DFT results

With r²SCAN+rVV10, we obtain for Fe3Al4 (#139) an average DOS within approximately ±0.2 eV of the Fermi level of 0.592 states/eV per atom, a spin polarization near the Fermi level of -39.76 % and a max. atomic spin moment ms of 2.451 μB. With LAK, we obtain for TaNi4Al5 (P4/mmm) (+1.5% biaxial strain in the (001) plane) an average DOS within approximately ±0.2 eV of the Fermi level of 0.408 states/eV per atom. Calculations on Mg2Y2Pt3 (#166) with GGA-PBEsol yield an average DOS within approximately ±0.2 eV of the Fermi level of 0.482 states/eV per atom. Calculations on Ba2UCoO6 (#225) with r²SCAN (remark: doubtful) yield an average DOS within approximately ±0.2 eV of the Fermi level of 0.609 states/eV per atom and a spin polarization near the Fermi level of -98.47 %. Calculations on PtPd5 (#189) (on the lattice of PtAg5) with GGA-PBEsol yield an average DOS within approximately ±0.2 eV of the Fermi level of 2.663 states/eV per atom. With r²SCAN+rVV10, we obtain for C15 ZrFe2 (Fd-3m) an average DOS within approximately ±0.2 eV of the Fermi level of 0.535 states/eV per atom, a spin polarization near the Fermi level of 0.56 % and a max. atomic spin moment ms of 2.250 μB. In experiments on it, the ordered moment is 2.11 μB (for Fe, leaving out a diffuse negative magnetisation, at 4.2 K, by polarised neutron diffraction, on a single crystal). Calculations on Mo2WGe2 (#127) with r²SCAN yield an average DOS within approximately ±0.2 eV of the Fermi level of 0.724 states/eV per atom, a GH of 70.15 GPa, a VRH-averaged elastic modulus E of 190.9 GPa, an elastic constant C11 of 293.2 GPa, an elastic constant C12 of 224.5 GPa and an elastic constant C13 of 181.3 GPa. Calculations on Cd2SSe (#123) with WC yield an average DOS within approximately ±0.2 eV of the Fermi level of 0.218 states/eV per atom and a mean magnitude of the group velocity on the Fermi surface of 3.186 10⁵ m/s. Calculations on Ti4ZnSiC2 (#187) with GGA-PBEsol yield an average DOS within approximately ±0.2 eV of the Fermi level of 0.526 states/eV per atom. Calculations on SnCd2S2Se (#107) (+0.75% biaxial strain in the (110) plane) with GGA-PBEsol yield an average DOS within approximately ±0.2 eV of the Fermi level of 0.170 states/eV per atom, an E(ε) − E(0) of 0.896 meV atom⁻¹ and an average in-plane stress (tensile positive) of 1.002 GPa. Calculations on 1T-NbSe2 (P-3m1) (+2.4% uniaxial strain along [11-20], other dimensions held) with r²SCAN+rVV10 yield an average DOS within approximately ±0.2 eV of the Fermi level of 0.637 states/eV per atom, a mean magnitude of the group velocity on the Fermi surface of 4.308 10⁵ m/s, an E(ε) − E(0) of 5.085 meV atom⁻¹ and a uniaxial stress (tension positive) of 3.021 GPa. With sX-LDA, we obtain for Mg2Sc2Cu (#139) an average DOS within approximately ±0.2 eV of the Fermi level of 0.527 states/eV per atom. With optB88-vdW, we obtain for CeIrAl4Ga2 (#123) (+2.25% shear strain between [110] and [001]) an average DOS within approximately ±0.2 eV of the Fermi level of 0.998 states/eV per atom. Calculations on MoAu5 (#189) with vdW-DF-cx yield an average DOS within approximately ±0.2 eV of the Fermi level of 0.505 states/eV per atom, a spin polarization near the Fermi level of 11.23 % and a max. atomic spin moment ms of 0.765 μB. With rMS-RPBEl, we obtain for AlNb2Mo (#71) an average DOS within approximately ±0.2 eV of the Fermi level of 0.815 states/eV per atom and a mean magnitude of the group velocity on the Fermi surface of 3.079 10⁵ m/s. Calculations on NbW2S6 (Cm) with rev-vdW-DF2 (remark: doubtful: the average over energy may be far from the value at the Fermi level itself, and can even change the other way) yield an average DOS within approximately ±0.2 eV of the Fermi level of 0.347 states/eV per atom.